crystal  symmetry  expt.  method  equilibrium volume V0 within the random phase approximation (RPA) [Å³/atom]
Ca[B(OH)4]2·2H2O  P2/c  volume 8.27 Å³/atom (diffraction)  the RPA on the volume (on r²SCAN's orbitals)  8.18
Ta5GaB2  I4/mcm  -  the RPA on the volume (on r²SCAN's orbitals)  14.15
Sr4H7  Pm  -  the RPA on the volume (on r²SCAN's orbitals)  16.32
MgZn2S3  Cmc21  -  the RPA on the volume (on r²SCAN's orbitals)  20.58
LiBaSb  P63/mmc  volume 31.22 Å³/atom (293 K, diffraction)  the RPA on the volume (on r²SCAN's orbitals)  31.13
rocksalt magnesium selenide  Fm-3m  -  the RPA on the volume (on r²SCAN's orbitals)  20.27
Mg2NbN3  C2/c  -  the RPA on the volume (on r²SCAN's orbitals)  12.28
MgHgTe2  I-42d  -  the RPA on the volume (on r²SCAN's orbitals)  33.93
Na3Sc(BO3)2  P21/c  volume 11.13 Å³/atom (153 K, diffraction)  the RPA on the volume (on PBEsol's orbitals)  11.10
TiNbC2  R-3m  -  the RPA on the volume (on r²SCAN's orbitals)  10.64
Hf4BN2  Cmcm  -  the RPA on the volume (on r²SCAN's orbitals)  13.45
sodium monouranate  Pccn  volume 14.49 Å³/atom (diffraction)  the RPA on the volume (on PBEsol's orbitals)  15.06
Mg2CdSe3  Cc  -  the RPA on the volume (on r²SCAN's orbitals)  26.88
Na2S4O6·2H2O  C2  -  the RPA on the volume (on PBEsol's orbitals)  13.35
AgIn2AsSe2  Cm  -  the RPA on the volume (on r²SCAN's orbitals)  27.96
ZrAgZn  P63/mmc  -  the RPA on the volume (on r²SCAN's orbitals)  17.50
AgGaGeTe4  I-4  -  the RPA on the volume (on r²SCAN's orbitals)  30.67
Li2In(HPO4)(PO4)  P21  -  the RPA on the volume (on r²SCAN's orbitals)  10.74
beryllium orthosilicate  R-3  volume 8.85 Å³/atom (diffraction)  the RPA on the volume (on r²SCAN's orbitals)  8.81
Ca4SbAsO  I4mm  -  the RPA on the volume (on r²SCAN's orbitals)  24.20
Li3CaCuN2  Imma  -  the RPA on the volume (on r²SCAN's orbitals)  12.83
fergusonite YNbO4  C2/c  volume 12.36 Å³/atom (diffraction)  the RPA on the volume (on r²SCAN's orbitals)  12.20
LiPdH3  Pm-3m  -  the RPA on the volume (on r²SCAN's orbitals)  8.39
HfTaC2  R-3m  -  the RPA on the volume (on r²SCAN's orbitals)  11.60